DFT results

1. Al-Cu compound AlCu (space group No. 141): HISS theoretical band gap 0.0 eV [experimental value: AlCu (body-centered orthorhombic): band gap = 0 eV (metallic, no gap)]
2. CaCd2Sb2 (space group P-3m1), at 4 GPa: r2SCAN (remark: doubtful) static dielectric constant 20
3. Ir-Rh-Ag compound Ir₂RhAg (space group No. 25): PET-OMat-S (machine-learned potential) lowest optical phonon at the zone centre (negative if imaginary) 101.0 cm⁻¹
4. La2Fe2Al2C (space group C2/m), +1.6% biaxial strain in the (001) plane: MS-PBEl density of states within about 0.2 eV of the Fermi level 0.663 states/eV per atom, energy relative to the unstrained cell 4.336 meV/atom, mean in-plane stress, positive in tension 2.256 GPa
5. cadmium manganese telluride CdMnTe₂ (space group No. 25): GW (G0W0 from HSE06) (remark: not the ground state) theoretical band gap 1.8 eV [experimental value: CdMnTe2 (alloy, F-43m): band gap = 2.1 eV (293 K, optical absorption edge)]
6. Ba-Au-Ga-Sn compound BaAuGaSn₂ (space group No. 107): PBEsol bulk modulus 61 GPa
7. BaPdTe (space group F-43m): HSE06 formation energy -1.3 eV/atom
8. Ca-Pd-Al compound CaPdAl₆ (space group No. 123), -2.4% (001) biaxial strain: HISS volume 19 Å³/atom